DFT results

| Formula | Symmetry | System | Method | Remark | Result | measured |
|---|---|---|---|---|---|---|
| sodium niobate | R3m | +2.4% equibiaxial strain in (0001), other strain components zero | r2SCAN meta-GGA | - | strain energy per atom 14.27 meV/atom; average in-plane stress (tensile positive) 7.476 GPa | - |
| Se$_{5}$Te | C2 | biaxial ε$_{∥}$ = -1.5%, (010) plane | DFT-LDA | - | mean atomic volume 24 Å^3/atom | - |
| Hf$_{5}$NbN$_{6}$ (hafnium niobium nitride) | C2/m | - | MACE-MPA-0 (machine-learned potential) | - | heat of formation -1.7 eV/atom | - |
| Ga$_{2}$CS | R3m | ε_[0001] = +2%, uniaxial | GW (G₀W₀@PBE) | - | calculated band gap E$_{g}$ 1.5 eV | - |
| GeSi$_{3}$O$_{8}$ | Cmmm | - | PBE0 | doubtful: it includes the strain energy of another functional's geometry | energy relative to the Immm ordering -2.766 meV/atom | - |
| intermetallic PtAgCuAl | Pmmm | +1% [010] uniaxial strain, lateral dimensions fixed | DFT-LDA | - | calculated band gap E$_{g}$ 0.0 eV | - |
| intermetallic NiFe | C2/m | - | DFT-LDA | - | magnetic moment per atom 1.6 μ_B/atom | Fe0.5Ni0.5 (alloy, Fm-3m): saturation moment per atom = 1.69 μB (experimental value quoted from Swartzendruber et al.) |
| In$_{3}$AlN$_{4}$ (indium aluminum nitride) | Cm | - | r2SCAN meta-GGA | - | electron effective mass 0.10 m₀ | - |
| intermetallic Sr$_{5}$Hg$_{4}$Al | P4/mmm | - | SevenNet-l3i5 (machine-learned potential) | - | mean atomic volume 32 Å^3/atom | - |
| B$_{2}$Te$_{5}$ | I4/m | - | RPBE | - | calculated band gap E$_{g}$ 1.1 eV | - |
| Al5P2As2Sb | I-4m2 | - | GFN1-xTB (tight binding) | - | lowest zone-center optical phonon frequency (negative if imaginary) -36.95 cm^-1 | - |
| rock-salt strontium oxide | Fm$\bar{3}$m | - | r2SCAN meta-GGA | - | melting point 2623 K | melting point = 2811 K |
| intermetallic LiPt$_{2}$Sn | Fm$\bar{3}$m | - | GGA-PBEsol | - | mean atomic volume 15 Å^3/atom | - |
| Pt2Bi2Te5 | P-3m1 | - | DFT-LDA | - | lowest zone-center optical phonon frequency (negative if imaginary) 30.79 cm^-1 | - |
| GeSi$_{5}$C$_{6}$ | P3m1 | pressure: 2 GPa | GGA-PBE | - | mean atomic volume 11 Å^3/atom | - |
| germanium nitride | I$\bar{4}$3d | biaxial ε$_{∥}$ = -0.75%, (111) plane | GGA-PBE | doubtful | hole effective mass (harmonic mean over directions) 1.502 m₀ | - |